DFT results

formula & space group & expt. & functional & result \\
\hline
Pb$_{2}$InSbO$_{6}$ & No. 146 & - & a calculation of effective masses (r2SCAN on HSE06's structure, without spin-orbit coupling) & average hole effective mass (r2SCAN) 2.28 m₀; electron DOS mass 0.55 m₀; electron effective mass in the lightest direction 0.44 m₀; electron effective mass in the heaviest direction 0.61 m₀; interband spacing to the next-higher band at the electron band edge 4.26 eV; hole density-of-states effective mass 6.93 m₀ \\
Li2BeSbH & P3m1 & - & a calculation of effective masses (r2SCAN on HSE06's structure, without spin-orbit coupling) & average hole effective mass (r2SCAN) 0.34 m₀; electron DOS mass 0.80 m₀; electron effective mass in the lightest direction 0.48 m₀; electron effective mass in the heaviest direction 0.57 m₀; interband spacing to the next-higher band at the electron band edge 3.88 eV; hole density-of-states effective mass 1.17 m₀ \\
Pb$_{2}$TiSnO$_{6}$ & No. 107 & - & a calculation of effective masses (r2SCAN on HSE06's structure, without spin-orbit coupling) & average hole effective mass (r2SCAN) 0.72 m₀; electron DOS mass 0.59 m₀; electron effective mass in the lightest direction 0.54 m₀; electron effective mass in the heaviest direction 0.83 m₀; interband spacing to the next-higher band at the electron band edge 0.21 eV; hole density-of-states effective mass 1.31 m₀ \\
Ba$_{2}$HgWO$_{6}$ & No. 225 & - & a calculation of effective masses (r2SCAN on HSE06's structure, without spin-orbit coupling) & average hole effective mass (r2SCAN) 0.64 m₀; electron DOS mass 0.75 m₀; electron effective mass in the lightest direction 0.37 m₀; electron effective mass in the heaviest direction 0.37 m₀; interband spacing to the next-higher band at the electron band edge 0.41 eV; hole density-of-states effective mass 7.60 m₀ \\
Pb$_{2}$AlSbO$_{6}$ & No. 160 & - & a calculation of effective masses (r2SCAN on HSE06's structure, without spin-orbit coupling) & average hole effective mass (r2SCAN) 0.74 m₀; electron DOS mass 0.37 m₀; electron effective mass in the lightest direction 0.37 m₀; electron effective mass in the heaviest direction 0.37 m₀; interband spacing to the next-higher band at the electron band edge 4.89 eV; hole density-of-states effective mass 2.23 m₀ \\
α-AgGaO$_{2}$ & No. 166 & - & a calculation of effective masses (r2SCAN on HSE06's structure, without spin-orbit coupling) & average hole effective mass (r2SCAN) 1.01 m₀; electron DOS mass 0.37 m₀; electron effective mass in the lightest direction 0.25 m₀; electron effective mass in the heaviest direction 0.47 m₀; interband spacing to the next-higher band at the electron band edge 4.74 eV; hole density-of-states effective mass 5.59 m₀ \\
PbWO$_{4}$ & No. 9 & - & a calculation of effective masses (r2SCAN on HSE06's structure, without spin-orbit coupling) & average hole effective mass (r2SCAN) 0.94 m₀; electron DOS mass 5.28 m₀; electron effective mass in the lightest direction 0.90 m₀; interband spacing to the next-higher band at the electron band edge 0.76 eV; hole density-of-states effective mass 1.22 m₀; m$_{h}$* along the lightest direction 0.43 m₀ \\
Cs$_{2}$O & No. 166 & - & a calculation of effective masses (r2SCAN on HSE06's structure, without spin-orbit coupling) & average hole effective mass (r2SCAN) 4.55 m₀; electron DOS mass 0.44 m₀; electron effective mass in the lightest direction 0.44 m₀; electron effective mass in the heaviest direction 0.50 m₀; interband spacing to the next-higher band at the electron band edge 3.03 eV; hole density-of-states effective mass 8.45 m₀ \\
Ti2PoO6 & P-31m & - & a calculation of effective masses (r2SCAN on HSE06's structure, without spin-orbit coupling) & average hole effective mass (r2SCAN) 0.50 m₀; electron DOS mass 2.63 m₀; electron effective mass in the lightest direction 0.52 m₀; electron effective mass in the heaviest direction 1.14 m₀; interband spacing to the next-higher band at the electron band edge 0.85 eV; hole density-of-states effective mass 0.49 m₀ \\
ZnInGaO$_{4}$ & No. 10 & ZnInGaO4 (R-3m): electron mass = 0.2 m_e (Seebeck coefficient against carrier density) & a calculation of effective masses (r2SCAN on HSE06's structure, without spin-orbit coupling) & average hole effective mass (r2SCAN) 2.30 m₀; electron DOS mass 0.23 m₀; electron effective mass in the lightest direction 0.24 m₀; electron effective mass in the heaviest direction 0.24 m₀; interband spacing to the next-higher band at the electron band edge 3.18 eV; hole density-of-states effective mass 4.26 m₀ \\
Al2Se3 & Cc & - & a calculation of effective masses (r2SCAN on HSE06's structure, without spin-orbit coupling) & average hole effective mass (r2SCAN) 1.41 m₀; electron DOS mass 0.25 m₀; electron effective mass in the lightest direction 0.21 m₀; electron effective mass in the heaviest direction 0.29 m₀; interband spacing to the next-higher band at the electron band edge 0.50 eV; hole density-of-states effective mass 3.05 m₀ \\
ordered In$_{0.5}$Al$_{0.5}$O & No. 122 & - & a calculation of effective masses (r2SCAN on HSE06's structure, without spin-orbit coupling) & average hole effective mass (r2SCAN) 1.12 m₀; electron DOS mass 1.33 m₀; electron effective mass in the lightest direction 0.51 m₀; electron effective mass in the heaviest direction 0.61 m₀; interband spacing to the next-higher band at the electron band edge 1.40 eV; hole density-of-states effective mass 1.56 m₀ \\
ilmenite-type MgGeO$_{3}$ & No. 148 & - & a calculation of effective masses (r2SCAN on HSE06's structure, without spin-orbit coupling) & average hole effective mass (r2SCAN) 3.41 m₀; electron DOS mass 0.36 m₀; electron effective mass in the lightest direction 0.35 m₀; electron effective mass in the heaviest direction 0.40 m₀; interband spacing to the next-higher band at the electron band edge 3.06 eV; hole density-of-states effective mass 10.87 m₀ \\
Ca2TiO4 & Pbam & - & a calculation of effective masses (r2SCAN on HSE06's structure, without spin-orbit coupling) & average hole effective mass (r2SCAN) 1.92 m₀; electron DOS mass 5.91 m₀; electron effective mass in the lightest direction 0.93 m₀; interband spacing to the next-higher band at the electron band edge 0.00 eV; hole density-of-states effective mass 1.97 m₀; m$_{h}$* along the lightest direction 1.25 m₀ \\
RbH & Pm-3m & - & a calculation of effective masses (r2SCAN on HSE06's structure, without spin-orbit coupling) & average hole effective mass (r2SCAN) 0.60 m₀; electron DOS mass 0.90 m₀; electron effective mass in the lightest direction 0.42 m₀; electron effective mass in the heaviest direction 0.42 m₀; interband spacing to the next-higher band at the electron band edge 2.96 eV; hole density-of-states effective mass 0.57 m₀ \\
LiAlSe2 (lithium aluminum selenide) & I-42d & - & a calculation of effective masses (r2SCAN on HSE06's structure, without spin-orbit coupling) & average hole effective mass (r2SCAN) 1.15 m₀; electron DOS mass 0.41 m₀; electron effective mass in the lightest direction 0.38 m₀; electron effective mass in the heaviest direction 0.49 m₀; interband spacing to the next-higher band at the electron band edge 0.18 eV; hole density-of-states effective mass 1.30 m₀ \\
La$_{4}$O$_{5}$Te & No. 164 & - & a calculation of effective masses (r2SCAN on HSE06's structure, without spin-orbit coupling) & average hole effective mass (r2SCAN) 0.83 m₀; electron DOS mass 1.33 m₀; electron effective mass in the lightest direction 0.76 m₀; electron effective mass in the heaviest direction 5.70 m₀; interband spacing to the next-higher band at the electron band edge 0.99 eV; hole density-of-states effective mass 2.18 m₀ \\
Ra$_{2}$HgWO$_{6}$ & No. 225 & - & a calculation of effective masses (r2SCAN on HSE06's structure, without spin-orbit coupling) & average hole effective mass (r2SCAN) 0.68 m₀; electron DOS mass 0.73 m₀; electron effective mass in the lightest direction 0.36 m₀; electron effective mass in the heaviest direction 0.36 m₀; interband spacing to the next-higher band at the electron band edge 0.74 eV; hole density-of-states effective mass 8.12 m₀ \\
M'-YTaO$_{4}$ & No. 13 & - & a calculation of effective masses (r2SCAN on HSE06's structure, without spin-orbit coupling) & average hole effective mass (r2SCAN) 2.47 m₀; electron DOS mass 3.08 m₀; electron effective mass in the lightest direction 1.22 m₀; electron effective mass in the heaviest direction 2.60 m₀; interband spacing to the next-higher band at the electron band edge 0.56 eV; hole density-of-states effective mass 2.59 m₀ \\